With HSE06@PBE, we obtain for a (11-20) slab of MgZnTe2 [R3m] (4.4-Å-thick slab) a calculated E_g (direct) of 3.390 eV. Calculations on a (10-10) slab of hexagonal zinc telluride [P63mc] (3.7-Å-thick slab) with PBE0@PBE yield a calculated E_g (direct) of 3.786 eV. As measured, ZnTe (P63mc) has a band gap of 2.3 eV (nanostructure, micro-photoluminescence of single nanowires at room temperature). Calculations on MgCdTe2 [R3m] with HSE06@PBE yield a calculated E_g (direct) of 1.923 eV. Calculations on a (11-20) slab of wurtzite magnesia (16.5-Å-thick slab) with DFT-PBEsol yield a calculated E_g (direct) of 3.163 eV. In experiments on bulk MgO (Fm-3m), the band gap is 7.67 eV (ground-state structure, not zinc-blende; at Γ).